DFT results

Q: What does PBEsol give for layered hexagonal (held flat) ZnO (clamped to the wurtzite phase's (0001) plane at 0% biaxial strain) (remark: not checked against measurements)?
A: The unit-cell edge length a is 3.229 Å and the lattice parameter c is 4.892 Å.

Q: What does LDA give for zinc blende GaN with Nd on 33.3% of the cation sites (stress-free, one quasi-random Ga32Nd16N48 cell) (remark: not checked against measurements)?
A: The unit-cell edge length a is 4.749 Å.

Q: What does LDA give for TiO$_{2}$:Be,Sb (rutile, 1 Be_Ti + 2 Sb_Ti in 8 f.u.) (lowest arrangement found, stress-free, space group P1, the ideal rutile cell's axes a ≤ b) (remark: not checked against measurements; the rutile cell is partly reconstructed)?
A: The unit-cell edge length a is 4.563 Å, the b-axis length is 4.681 Å, the c is 2.933 Å, the formula unit volume V$_{fu}$ is 31.32 Å3 and the maximum lattice angle deviation from 90° is 0.4 deg.

Task: estimate the r²SCAN result for SrRh$_{2}$P$_{2}$ [I4/mmm, tetragonal].
Answer: lattice parameter along the a axis 3.928 Å and c 11.965 Å
Measurements on it find a = 3.937, c = 11.715 Å (single crystal, 297.9 K, single-crystal X-ray diffraction).

Task: estimate the LDA result for rutile TiO$_{2}$ ((111) film strained 25% of the way to the lattice of MoO2, space group C2/c, the ideal rutile cell's axes a ≤ b) (remark: not checked against measurements).
Answer: unit-cell edge length a 4.588 Å, b-axis length 4.588 Å, c 2.909 Å, formula unit volume V$_{fu}$ 30.61 Å3 and maximum lattice angle deviation from 90° 0.7 deg

Task: estimate the LDA result for wurtzite AlN containing 41.7 at.% scandium relative to total cations (stress-free, one quasi-random Al28Sc20N48 cell).
Answer: unit-cell edge length a 3.302 Å and lattice parameter c 4.843 Å

Task: estimate the PBEsol result for wurtzite AlN with 8.33% Ca on the cation sublattice and 8.33% O on the anion sublattice (stress-free, one quasi-random Al44Ca4N44O4 cell) (remark: not checked against measurements).
Answer: unit-cell edge length a 3.166 Å and lattice parameter c 5.007 Å

Q: What does LDA give for wurtzite Al$_{0.83}$Sc$_{0.17}$N with charge-compensating vacancies on 2.08% of cation sites and 2.08% of N sites (stress-free, one quasi-random Al39Sc8N47 cell)?
A: The unit-cell edge length a is 3.168 Å and the lattice parameter c is 4.950 Å.

Q: What does r2SCAN+rVV10 give for oxygen-deficient ferroelectric o-phase ZrO$_{2}$ (Pca2_1), uncompensated, O-site vacancy fraction 1.56% ((001) film at +2% biaxial strain, Zr32O63 cell) (remark: not checked against measurements)?
A: The unit-cell edge length a is 5.375 Å, the b-axis lattice constant is 5.163 Å and the lattice parameter c is 5.014 Å.

Task: estimate the r2SCAN+rVV10 result for wurtzite AlN alloyed with Mg and V at 4.17% and 2.08% of the cation sites, respectively (stress-free, one quasi-random Al45Mg2VN48 cell) (remark: not checked against measurements).
Answer: unit-cell edge length a 3.117 Å and lattice parameter c 4.980 Å

Task: estimate the r²SCAN result for wurtzite ZnO with Be on 41.7% of the cation sites (stress-free, one quasi-random Zn28Be20O48 cell) (remark: not checked against measurements).
Answer: unit-cell edge length a 3.006 Å and lattice parameter c 4.870 Å

Q: What does LDA give for rutile TiO2 with 2 In for Ti and 2 F for O in 8 formula units (lowest arrangement found, stress-free, space group Amm2, the ideal rutile cell's axes a ≤ b) (remark: not checked against measurements)?
A: The unit-cell edge length a is 4.646 Å, the b-axis length is 4.646 Å, the c is 3.028 Å, the formula unit volume V$_{fu}$ is 32.64 Å3 and the maximum lattice angle deviation from 90° is 3.0 deg.